Task: estimate the r²SCAN result for CuNiVO4 in #63.
Answer: V/N 11 Å³ per atom

Task: estimate the r²SCAN result for Hg2As3P in P21.
Answer: V/N 26 Å³ per atom

Q: What does r²SCAN give for LiMgHf in #129?
A: The V/N is 21 Å³ per atom.

Task: estimate the r²SCAN result for InAl3Bi4 in #121.
Answer: V/N 34 Å³ per atom

Task: estimate the r2SCAN+rVV10 result for Mg2PtAu in #225.
Answer: V/N 16 Å³ per atom

Task: estimate the HSE06+D3 result for W2TeSe3 in #187.
Answer: V/N 20 Å³ per atom

Q: What does r2SCAN+rVV10 give for Pt4Ge3As2Te3 in #146?
A: The V/N is 20 Å³ per atom.

Task: estimate the r2SCAN+rVV10 result for KMgHF2 in #164.
Answer: V/N 12 Å³ per atom

Q: What does r²SCAN give for Sc6SeS5 in #164?
A: The V/N is 18 Å³ per atom.

Q: What does r²SCAN give for MgGeN2 in I-42d?
A: The V/N is 12 Å³ per atom.

Q: What does r²SCAN give for Zr3WC4 in #166?
A: The V/N is 12 Å³ per atom.

Measurements on LiI (Fm-3m) find a volume of 27.00 Å³/atom (diffraction).
Task: estimate the r2SCAN+D4 result for lithium iodide (LiI) in #129.
Answer: V/N 32 Å³ per atom

Q: What does r²SCAN give for LuAgMgTe3 in #186?
A: The V/N is 32 Å³ per atom.

Task: estimate the HSE06 result for Mg7ZnO8 in #225.
Answer: V/N 9 Å³ per atom

Task: estimate the r²SCAN result for MgAl2SiF12 in R-3.
Answer: V/N 11 Å³ per atom

Q: What does r2SCAN+rVV10 give for Cs2CdTe2 in Ibam?
A: The V/N is 45 Å³ per atom.

Q: What does HSE06 give for MnPt3O8 in #10?
A: The V/N is 10 Å³ per atom.

Task: estimate the r2SCAN+U result for Ho3Ni2TaO9 in #14.
Answer: V/N 11 Å³ per atom

Task: estimate the r²SCAN result for AcTaO4 in #36.
Answer: V/N 14 Å³ per atom

Task: estimate the r²SCAN result for lithium strontium vanadate (LiSrVO4) in #82.
Answer: V/N 14 Å³ per atom

Task: estimate the HSE06 result for CuSiB6 in Cmce.
Answer: V/N 9 Å³ per atom

Q: What does r²SCAN give for Sc4Zr5 in #166?
A: The V/N is 24 Å³ per atom.

Task: estimate the r2SCAN+rVV10 result for KCuSiTe3 in P213.
Answer: V/N 33 Å³ per atom

Q: What does PBE0 give for Ca4ZrTi3Si4O20 in #2?
A: The V/N is 12 Å³ per atom.

Q: What does r²SCAN give for HfTiMoC3 in #164?
A: The V/N is 11 Å³ per atom.

Q: What does r²SCAN give for ZrTi in #51?
A: The V/N is 20 Å³ per atom.

Q: What does r²SCAN give for InAlN2 in #33?
A: The V/N is 13 Å³ per atom.

As measured, CuInS2 (I-42d) has a volume of 21.22 Å³/atom (diffraction).
Task: estimate the r²SCAN result for copper indium sulfide (CuInS2) in #156.
Answer: V/N 19 Å³ per atom

Q: What does r²SCAN give for Pd4ZnAl3 in #146?
A: The V/N is 14 Å³ per atom.

Q: What does r2SCAN+U give for La2TiVO6 in #14?
A: The V/N is 12 Å³ per atom.

Measurements on MnSn2 (I4/mcm) find a volume of 20.13 Å³/atom (diffraction).
Task: estimate the r²SCAN result for MnSn2 in I4/mcm.
Answer: V/N 21 Å³ per atom

Q: What does r²SCAN give for Hf8ReOs7 in Pm-3m?
A: The V/N is 17 Å³ per atom.